DFT results

At the HSEsol level, Ge substituting for Mo in A15 Mo3Sn in Pm-3n (1 in 24) shows a DOS near E_F (about ±0.4 eV) of 0.453 states/eV per atom.
At the r2SCAN level, the Si_Ga defect in rhombohedral CuGa2LaPt4 in R-3m, #166 (1 of 8 replaced) shows a DOS near E_F (about ±0.4 eV) of 0.367 states/eV per atom.
At the r2SCAN level, the F_i^{0} defect in tetragonal F6KPdRb2 in I4/m, #87 (cell size N_atoms = 30) shows a DOS near E_F (about ±0.4 eV) of 0.356 states/eV per atom.
At the HSE06 level, orthorhombic Al2GaHf in F222, #22 shows a DOS near E_F (about ±0.4 eV) of 0.244 states/eV per atom.
At the r2SCAN level, the V_Mg^{0} defect in tetragonal InMgRh4Zn2 in P4/mmm, #123 (cell size N_atoms = 32) (remark: doubtful) shows a DOS near E_F (about ±0.4 eV) of 0.599 states/eV per atom.
At the HSE06 level, Sn substituting for Sb (site 1 of 2) in In6NPSb4 in Pmm2 (1 in 8) shows a DOS near E_F (about ±0.4 eV) of 0.117 states/eV per atom.
According to r2SCAN, the Hf_Zn^{0} defect in hexagonal C2Hf4InZn in P-6m2, #187 (cell size N_atoms = 32) has a DOS near E_F (about ±0.4 eV) of 0.357 states/eV per atom.
According to r2SCAN, the Mo_Ta^{0} defect (site 2 of 2) in rhombohedral Mo3Ta4 in R-3m, #166 (cell size N_atoms = 28) has a DOS near E_F (about ±0.4 eV) of 0.715 states/eV per atom.
According to PBEsol, monoclinic Nb3Ta8 in C2/m, #12 has a DOS near E_F (about ±0.4 eV) of 1.338 states/eV per atom.
According to r2SCAN, rhombohedral Mo3Ta2V in R-3m, #166 has a DOS near E_F (about ±0.4 eV) of 0.724 states/eV per atom and an excess enthalpy over a mechanical mixture of Fd-3m TaV2 and Fd-3m TaMo2 of -67.76 meV per atom.
At the LDA level, the V_Ni^{0} defect (site 2 of 3) in rhombohedral LaMg2Ni9 in R-3m, #166 (cell size N_atoms = 36) shows a DOS near E_F (about ±0.4 eV) of 1.136 states/eV per atom, a spin polarization near the Fermi level of -14.72 %, a net magnetic moment of the simulation cell (spin only) of 3.828 μ_B and a highest spin magnetic moment among all atomic sites of 0.187 μ_B.
At the r2SCAN level, the V_Zr^{0} defect (site 1 of 2) in rhombohedral ScSe8Zr4 in R-3m, #166 (cell size N_atoms = 26) shows a DOS near E_F (about ±0.4 eV) of 0.208 states/eV per atom.
According to HSE06, tetragonal Bi6CaLa in P4/mmm, #123 (remark: doubtful) has a DOS near E_F (about ±0.4 eV) of 0.519 states/eV per atom.
At the r2SCAN level, the V_Al^{0} defect (site 1 of 3) in trigonal Ag3Al6Zn in P-3m1, #164 (cell size N_atoms = 40) shows a DOS near E_F (about ±0.4 eV) of 0.330 states/eV per atom.
At the PBEsol level, tetragonal O6Rh2W in P42/mnm, #136 shows a DOS near E_F (about ±0.4 eV) of 0.297 states/eV per atom.
At the r2SCAN level, the Ta_V defect (9-fold site) in tetragonal AlV3 in P4/mmm, #123 (with 4.17% tantalum) shows a DOS near E_F (about ±0.4 eV) of 0.796 states/eV per atom.
At the HSEsol+SOC level, trigonal Si2Ta in P3212, #153 shows a DOS near E_F (about ±0.4 eV) of 0.245 states/eV per atom.
At the OFR2 level, the Si_Ga defect in hexagonal BaGa2Pd3 in P6/mmm, #191 (1 of 12 replaced) shows a DOS near E_F (about ±0.4 eV) of 0.379 states/eV per atom.
At the PBEsol level, the V_Ru^{0} defect (next to 7 Ti and 1 W) in rhombohedral Ru4Ti3W in R-3m, #166 (cell size N_atoms = 32) shows a DOS near E_F (about ±0.4 eV) of 0.863 states/eV per atom.
At the PBEsol level, tetragonal FeS4Yb2 in I41/amd, #141 (remark: doubtful) shows a DOS near E_F (about ±0.4 eV) of 3.154 states/eV per atom and a spin polarization near the Fermi level of 26.61 %.
At the r2SCAN+SOC level, the In_Ge defect (site 3 of 10) in monoclinic CGe10Si5 in Pm, #6 (1 of 20 replaced) shows a DOS near E_F (about ±0.4 eV) of 0.107 states/eV per atom.
According to r2SCAN, a neutral U vacancy in UPS in P4/nmm (24-atom cell) has a DOS near E_F (about ±0.4 eV) of 0.766 states/eV per atom, a spin polarization near the Fermi level of 66.35 %, a net magnetic moment of the simulation cell (spin only) of 14.14 μ_B and a highest spin magnetic moment among all atomic sites of 2.006 μ_B.
At the PBEsol level, the Co_Sc^{0} defect in cubic CoCuScSn in F-43m, #216 (cell size N_atoms = 32) shows a DOS near E_F (about ±0.4 eV) of 0.702 states/eV per atom, a spin polarization near the Fermi level of -7.46 %, a net magnetic moment of the simulation cell (spin only) of 1.695 μ_B and a highest spin magnetic moment among all atomic sites of 1.123 μ_B.
At the PBEsol level, triclinic La3O3Sn in P-1, #2 (remark: doubtful) shows a DOS near E_F (about ±0.4 eV) of 0.232 states/eV per atom.
At the PBEsol level, the As_Ge defect in tetragonal Ge2Si8TaW4 in I4/mmm, #139 (with 12.5% arsenic) shows a DOS near E_F (about ±0.4 eV) of 0.201 states/eV per atom.
At the r2SCAN+SOC level, the Pb_Sn defect (site 2 of 3) in orthorhombic AgCa2Sn4Zn3 in C222, #21 (1 of 12 replaced) shows a DOS near E_F (about ±0.4 eV) of 0.234 states/eV per atom.
At the PBEsol level, Al substituting for Co in Ti3NbRu3Co in Amm2 (1 in 4) shows a DOS near E_F (about ±0.4 eV) of 0.646 states/eV per atom, a spin polarization near the Fermi level of 7.44 %, a net magnetic moment of the simulation cell (spin only) of 4.426 μ_B and a highest spin magnetic moment among all atomic sites of 1.264 μ_B.
At the r2SCAN level, a neutral Al vacancy in TaRh2Al in I4/mmm (32-atom cell) shows a DOS near E_F (about ±0.4 eV) of 0.367 states/eV per atom.
According to PBEsol, the V_Sn^{0} defect (next to 3 Au and 1 Cu) in triclinic Au4CuInSn6 in P1, #1 (cell size N_atoms = 24) has a DOS near E_F (about ±0.4 eV) of 0.411 states/eV per atom.
At the HSE06 level, AlB2-type CrB2 in P6/mmm shows a DOS near E_F (about ±0.4 eV) of 0.175 states/eV per atom, a spin polarization near the Fermi level of 14.38 % and a highest spin magnetic moment among all atomic sites of 2.470 μ_B. As measured, it has an ordered moment of 0.5 μB (hexagonal C32 (AlB2-type), single crystal, for Cr, neutron scattering).
At the HSE06 level, RuRhTe4 in P21/c shows a DOS near E_F (about ±0.4 eV) of 0.448 states/eV per atom.
At the r2SCAN+rVV10 level, orthorhombic AsNbNi in Pnma, #62 shows a DOS near E_F (about ±0.4 eV) of 0.364 states/eV per atom.